Computed values

Calculations on Ba3Al3Si2GeH3 (space group R3, rhombohedral) with GGA-PBEsol yield an average electron effective mass of 0.25 m₀. With MACE-MPA-0+D3(BJ) (machine-learned potential), we obtain for GaBP2 (space group P3m1, trigonal) (+3% equibiaxial strain in (0001), other strain components zero) a strain energy of 16.18 meV per atom and an average of the two in-plane principal stresses (tension taken as positive) of 5.359 GPa. With GGA-PBEsol, we obtain for B2AsSb (space group R3m) a calculated Eg of 0.61 eV. Calculations on RhCuAg2 (space group P4/mmm) with GGA-PBEsol yield a longitudinal sound speed in the polycrystalline material of 4.583 km s⁻¹, a transverse sound velocity vt of the polycrystalline aggregate of 2.165 km s⁻¹ and a θD from the mean sound velocity of 297.2 K. With MS2, we obtain for B4 MgSe a calculated minimum vertical band gap of 3.392 eV. In experiments on MgSe (zincblende, F-43m), the band gap is 4.0 eV. Calculations on KLiTe (space group P4/nmm, tetragonal) (uniaxially strained by +1% along [001]) with GGA-PBEsol yield an average transverse strain of -0.283 %. Calculations on LaSi2Ge2 (space group P-3m1, trigonal) with MACE-MPA-0 (machine-learned potential) (remark: without LO-TO splitting) yield a highest Γ-point phonon frequency of 271 1/cm. With GGA-PBEsol, we obtain for VSe (space group P6_3/mmc, hexagonal) (remark: not the ground state) a ρ_calc of 6.502 g/cm³, an average nearest-neighbor distance ⟨dNN⟩ of 2.551 Å, an a-axis lattice constant of 3.646 Å, a c-axis lattice parameter of 5.764 Å and a mean Se-site bond distance (CN = 6) of 2.551 Å. In experiments on it, a = 3.66, c = 5.988 Å (powder).